Calculated properties

1. CdZn2S3 in P3m1, No. 156, Al on the Cd site (AlCd), 1 in 4: WC energy of substitution 0.17 eV
2. In3GaPAs2Sb in Pm, No. 6: DFT-PBE enthalpy of mixing ΔH_mix from the Pm end members Ga4PAs2Sb and In4PAs2Sb -4.309 meV per atom
3. MgZnSSe in R3m, No. 160, (11-20) surface plane, 4.0 Å film: DFT-PBEsol valence band maximum below the vacuum level 6.10 eV
4. orthorhombic zinc monoarsenide, (001) surface plane, 11.5 Å film: SCAN (remark: doubtful: it includes the strain energy of another functional's geometry) surface energy σ 0.50 J/m^2
5. ordered InP0.5Sb0.5 in P3m1, No. 156, (11-20) surface plane, 17.8 Å film: DFT-PBE electron affinity 4.31 eV
6. NbSiC2 in P3m1, No. 156, Ga on the Si site (GaSi) (site 2 of 2), 12.5% Ga: DFT (LDA) D(E) averaged from about 0.4 eV below to about 0.4 eV above EF 0.237 states/eV per atom
7. Sc2BiSbSe4Te2 in Cm: LAK (remark: doubtful: it includes the strain energy of another functional's geometry) enthalpy of formation -0.93 eV per atom
8. rutile tin dioxide, (110) surface plane, 10.2 Å film: PBE+D3(BJ) calculated band gap 0.61 eV [expt.: bulk SnO2 (P42/mnm): band gap = 3.6 eV (0 K)]
9. In3GaP3Sb in Pm, No. 6, neutral P vacancy (VP) (next to 4 In), 32-atom cell: DFT-PBEsol (remark: doubtful) total spin magnetic moment of the cell 0.302 μ_B, maximum local spin moment 0.029 μ_B
10. diamond cubic silicon, neutral lattice vacancy (VSi), 32-atom cell: HSE03 (remark: doubtful) total spin magnetic moment of the cell 0.500 μ_B, maximum local spin moment 0.039 μ_B
11. AgBiS2 in R-3m, (11-20) surface, 4.0 Å film: DFT-PBEsol electron affinity 3.46 eV
12. AlB3P4 in P-43m: PBE+D3(BJ) volume 13.8 Å^3/atom
13. BiSbSeTe2 in R3m, sheet, 2 layers: HSE06@PBE (remark: doubtful) valence band maximum below the vacuum level 4.93 eV
14. ZrNbN2 in P-6m2, No. 187, (11-20) surface plane, 9.2 Å film: DFT (r2SCAN) surface energy σ 2.48 J/m^2
15. W2Mo2Se7Te in Cm, No. 8, neutral F interstitial (F_{i}), 24-atom cell: r²SCAN+rVV10 maximum displacement of a host atom from its unrelaxed position 0.273 Å
16. MgZn3O4 in P3m1, (11-20) surface, 8.2 Å film: HSE06@PBE calculated Eg^dir 3.354 eV [expt.: Mg0.25Zn0.75O (alloy, wurtzite, P63mc): band gap = 3.8 eV (film, 300 K, optical absorption)]